According to DFT-PBEsol, hcp Cu (space group P63/mmc) has a N(E) within ~0.4 eV of EF of 0.315 states/eV per atom.

At the DFT-r2SCAN level, Li2WS3 (space group R-3c) shows an enthalpy of formation of -0.95 eV atom⁻¹.

At the DFT (LDA) level, Zn2Cd2SeTe3 (space group R3m) ((4+4) SL) shows a theoretical band gap of 0.23 eV.

At the HISS level, ZrNbMo2SiGe (space group Pm) (1 + 1 superlattice) shows a N(E) within ~0.4 eV of EF of 0.424 states/eV per atom.

At the PET-MAD-S 1.6 (machine-learned potential) level, BaSrHgSn (space group P4/mmm) ((1+1) SL) shows an enthalpy of formation of -0.73 eV atom⁻¹.

According to DFT-PBEsol, AuCO3 (space group R-3c) has an average volume per atom of 11.6 Å³ per atom.

According to DFT-PBEsol, HfTiIr2 (space group Pmma) ((2+2) SL) has an enthalpy of formation of -0.87 eV atom⁻¹.

According to PET-MAD-S 1.6 (machine-learned potential), TiMgGa (space group P6_3/mmc) has an enthalpy of formation of -0.19 eV atom⁻¹.

At the PET-OMat-S (machine-learned potential) level, VCrGaC (space group P-3m1) shows a Hill-averaged shear modulus GH of 114.0 GPa, a Young's modulus (Voigt–Reuss–Hill average) of 277.3 GPa, a c11 of 293.2 GPa, a c12 of 76.85 GPa, a c13 of 108.0 GPa and a c33 of 295.1 GPa.

At the HSEsol level, PdCuSe4 (space group P2/m) shows an average volume per atom of 20.4 Å³ per atom.

At the DFT-r2SCAN level, Ni4GeSi (space group P4/mmm) shows a N(E) within ~0.4 eV of EF of 0.440 states/eV per atom.

According to DFT-r2SCAN, KNaCu2Te2 (space group P-3m1) has a c33 of 34.49 GPa, a c44 of 13.52 GPa, a VRH Poisson's ratio of 0.246, a polycrystalline longitudinal sound velocity of 3.650 km/s, a shear sound speed (polycrystalline) of 2.117 km/s and a ΘD (elastic) of 235.8 K.

According to DFT (LDA), WNbSe4 (space group P-6m2) has a theoretical band gap of 0.00 eV.

According to DFT-r2SCAN, Ag5Pd5Sn2 (space group Pmmm) ((1+1) SL) has an optical extinction coefficient at a wavelength of 193 nm of 1.552.

At the DFT-HSE06 level, Ca2Pb4Te3Se3 (space group Pmmn) ((2+2) SL) shows an enthalpy of formation of -1.00 eV atom⁻¹.

According to SevenNet-l3i5 (machine-learned potential), ZrCuSiAs-type LaZnAsO has an average volume per atom of 19.4 Å³ per atom.

According to DFT-r2SCAN, USTe (space group P4/nmm) has an enthalpy of formation of -1.39 eV atom⁻¹.

At the DFT-PBEsol level, BaSrFeRuO6 (space group R-3m) ((2+2) SL) shows a N(E) within ~0.4 eV of EF of 0.532 states/eV per atom, a degree of spin polarisation around EF of 40.51 % and a maximum site-projected spin moment of 3.348 μ_B.

At the DFT-r2SCAN level, Ta2CoAgCu4 (space group Pmm2) ((1+1) SL) shows an enthalpy of formation of 0.19 eV atom⁻¹.

At the r2SCAN+rVV10 level, SnSe (space group P2_1/m) shows an average volume per atom of 26.8 Å³ per atom. When SnSe (Fm-3m) is measured, the volume is 27.27 Å³/atom (diffraction).

According to PET-OMat-S+D3(BJ) (machine-learned potential), RbCs2Cu3P2 (space group R-3m) has an average volume per atom of 27.0 Å³ per atom.

At the DFT-HSE06 level, Sc2Zr3Ti3P4 (space group Pmn2_1) ((2+2) SL) shows an enthalpy of formation of -1.14 eV atom⁻¹.

According to PET-OMat-S (machine-learned potential), MgIrZn (space group Amm2) has a K0 of 126 GPa.

According to DFT-PBEsol, Ir3SiGe (space group P2/m) ((1+1) SL) has an enthalpy of formation of -0.39 eV atom⁻¹.

According to DFT-HSE06, ZrHfO4 (space group I4_1/a) (remark: doubtful: a label or description may not fit the structure that was computed) has a threshold energy for strong absorption (10 per micrometer) of 6.193 eV, a R at 589 nm of 13.19 %, a RI at 589 nm of 2.141, an optical extinction coefficient at a wavelength of 589 nm of 0.000, a RI at 193 nm of 2.877 and an optical extinction coefficient at a wavelength of 193 nm of 0.253.

According to DFT-HSE06, NiGe2 (space group Fm-3m) has a theoretical band gap of 0.00 eV.

According to DFT (LDA), Pt4CoNi (space group P4/mmm) ((1+1) SL) has a VRH Poisson's ratio of 0.329, a polycrystalline longitudinal sound velocity of 4.760 km/s, a shear sound speed (polycrystalline) of 2.405 km/s and a ΘD (elastic) of 338.9 K.

At the DFT-r2SCAN level, Pt2Pd2SiGe (space group P4mm) ((1+1) SL) shows a N(E) within ~0.4 eV of EF of 0.200 states/eV per atom.

At the MACE-MPA-0 (machine-learned potential) level, CoNiIr4Si4 (space group P-3m1) ((1+1) SL) shows a K0 of 206 GPa.

At the DFT-PBEsol level, Sr4Ag4AsPBi2 (space group P3m1) ((2+2) SL) shows a mass density of 6.890 g/cc, an average nearest-neighbor distance ⟨dNN⟩ of 2.901 angstrom, a cell parameter a of 4.661 angstrom, a unit cell dimension c of 33.45 angstrom, an average bond length from P to its 3 closest atoms of 2.694 angstrom and an average bond length from As to its 3 closest atoms of 2.695 angstrom.

At the DFT-PBEsol level, CdSSe2 (space group C2/m) shows a N(E) within ~0.4 eV of EF of 0.127 states/eV per atom.

According to PET-OMat-S (machine-learned potential), TiCu2 (space group P6/mmm) has a K0 of 136 GPa.